Calculated properties

Compound; Symmetry; observed; Theory; Remark; Result
monoclinic cesium bismuth telluride; No. 12; volume = 36.49 Å³/atom (293 K, diffraction); r²SCAN+D4; -; mean atomic volume 37.5 Å3/atom
orthorhombic I; Cmce; volume = 42.63 Å³/atom (diffraction); RPBE; it relaxed far from the starting structure; mean atomic volume 68.6 Å3/atom
phenacite-type lithium tungstate; -; a = 14.376, c = 9.616 Å (powder X-ray diffraction); HSE06 hybrid DFT; -; "unit cell dimension a 14.404 angstrom; c-axis lattice parameter 9.598 angstrom"
orthorhombic Ga2 S5 Sn2; No. 33; -; PBE0; -; computed smallest direct gap 3.09 eV
orthorhombic osmium diboride; No. 59; -; HSE06+D3; -; E_f -0.28 eV/atom
rock salt titanium nitride; No. 225; -; revPBE+D3; -; magnetic moment per atom 0.00 μ_B/atom
Ba4Ge3S9Cl2; P63; a = 9.82, c = 12.054 Å (293 K, diffraction); vdW-DF3-opt2; -; "unit cell dimension a 9.759 angstrom; c-axis lattice parameter 12.009 angstrom"
cubic Laves phase ScCo2; -; volume = 13.63 Å³/atom (diffraction); HSE06 hybrid DFT; -; mean atomic volume 15.0 Å3/atom
PrPt; Pnma; -; revTPSS; -; mean atomic volume 23.9 Å3/atom
cubic La1 P12 Ru4; No. 204; -; rev-vdW-DF2; -; magnetic moment per atom 0.00 μ_B/atom
perovskite potassium nickel trifluoride; -; shear modulus = 45.6 GPa (perovskite, 298 K, Hill average of measured single-crystal constants, ultrasonic pulse), Poisson's ratio = 0.273 (cubic perovskite, 298 K, Hill average of measured single-crystal elastic constants, ultrasonic pulse); rev-vdW-DF2; -; "G_iso 42.4 GPa; isotropic modulus of elasticity E 109 GPa; isotropic Poisson's ratio 0.281; elastic tensor component C11 157 GPa; elastic tensor component C12 45.5 GPa; elastic tensor component C13 45.5 GPa"
orthorhombic lithium metagermanate; No. 36; -; revPBE; -; electronic contribution to the dielectric constant 2.98
β′-Ni2TiAl; -; -; rVV10; -; mean atomic volume 12.9 Å3/atom
L12 trinickel aluminide; -; shear modulus = 77 GPa (γ', polycrystalline average), Young's modulus = 203.1 GPa (polycrystal, 298 K), Poisson's ratio = 0.308 (γ', polycrystalline average), C11 = 230 GPa (L1_2, extrapolated to 0 K), C12 = 148.6 GPa (cubic, single crystal); HSE06+D3; -; "G_iso 104 GPa; isotropic modulus of elasticity E 266 GPa; isotropic Poisson's ratio 0.283; elastic tensor component C11 274 GPa; elastic tensor component C12 170 GPa; elastic tensor component C13 170 GPa"
triclinic tungsten oxytetrafluoride; No. 2; WOF4 (C2/m): volume = 14.86 Å³/atom (diffraction); DFT (PBE); it relaxed far from the starting structure; mean atomic volume 20.0 Å3/atom
cubic copper nitride; No. 221; volume = 13.87 Å³/atom (diffraction); r²SCAN0; -; mean atomic volume 13.7 Å3/atom
MnP-type cobalt monophosphide; -; formation enthalpy = -125.5 kJ/mol (MnP type, from red phosphorus); BEEF-vdW; -; E_f -0.50 eV/atom
xenotime holmium phosphate; -; -; HSE06 hybrid DFT; 4f levels left out; computed E_g 8.05 eV
tetragonal bismuth oxybromide; -; formation enthalpy = -297 kJ/mol; r2SCAN meta-GGA; -; E_f -1.24 eV/atom
YGG (yttrium gallium garnet); -; volume = 11.55 Å³/atom (diffraction); r²SCANh; -; mean atomic volume 11.5 Å3/atom
spinel tricobalt tetrasulfide; -; a = 9.457 Å (linnaeite, spinel); DFT (PBEsol); -; unit cell dimension a 9.148 angstrom
orthorhombic iron oxychloride; No. 59; band gap = 1.9 eV; HSE06+D3; -; computed E_g 3.23 eV
δ3-molybdenum mononitride; -; band gap = 0 eV (a metal, no gap); vdW-DF2; -; computed E_g 0.00 eV
monoclinic Ca1 O5 Te2; No. 14; -; PBE+D3; -; E_f -1.68 eV/atom